DFT results

| Formula | Space group | Case | Method | Remark | ω_max(Γ) [1/cm] | measured |
|---|---|---|---|---|---|---|
| trigonal IrLi2AgH6 | P-3m1 | - | DFT (PBEsol) | without LO-TO splitting | 2030 | - |
| alpha-NbO2 | - | - | MACE-MPA-0 (machine-learned potential) | without LO-TO splitting | 627 | - |
| monoclinic C2N2O6S2 | C2/c | at 6 GPa | rVV10 | without LO-TO splitting | 1651 | - |
| rhombohedral AlRu4Nb3 | R-3m | - | DFT (r2SCAN) | without LO-TO splitting | 316 | - |
| triclinic C3H6N8 | P-1 | - | rVV10 | without LO-TO splitting | 3393 | - |
| AgZn5 | Cmmm | - | DFT (LDA) | without LO-TO splitting | 234 | - |
| MoWS3Se | - | 2D sheet, +1% uniaxial strain in its plane, at right angles to a shortest lattice vector | DFT (r2SCAN) | without LO-TO splitting | 441 | - |
| orthorhombic C2H6Cl5TaTe | Cmc21 | at 3 GPa | r²SCAN+D3(BJ) | without LO-TO splitting | 3208 | - |
| GaAl3SbAs3 | P3m1 | - | PET-OMAD-S (machine-learned potential) | without LO-TO splitting | 353 | - |
| orthorhombic Ta3ScO9 | Pnma | - | DFT (PBEsol) | without LO-TO splitting | 903 | - |
| cubic PtPu | Pm-3m | - | DFT (PBEsol) | without LO-TO splitting | 88 | - |
| orthorhombic SnGaIrCa | Cmc21 | - | DFT (PBEsol) | without LO-TO splitting | 218 | - |
| orthorhombic AlGa3NP3 | Amm2 | - | DFT (PBEsol) | without LO-TO splitting | 459 | - |
| orthorhombic Al3In3PSb5 | Pmm2 | - | PET-MAD-S 1.6 (machine-learned potential) | doubtful: it relaxed to a cell whose proportions differ from the given one's by over 8%; without LO-TO splitting | 311 | - |
| cubic BiInHf6 | Pm-3 | - | PET-MAD-S 1.6 (machine-learned potential) | without LO-TO splitting | 194 | - |
| cubic Mg2Si | - | +1.6% uniaxial strain along [111] | PET-MAD-S 1.6 (machine-learned potential) | without LO-TO splitting | 285 | unstrained Mg2Si (Fm-3m): highest zone-centre phonon 267 cm⁻¹ (at 300 K) |